Simulation summary

[LDA] octahydridosilsesquioxane (Si2O3H2): calculated min. direct gap = 6.214 eV
[SOGGA] AgSbTe2 (Cmmm): atomic volume = 26.2 Å3/atom; vs experiment: AgSbTe2 (P4/mmm): volume = 27.91 Å³/atom (293 K, diffraction)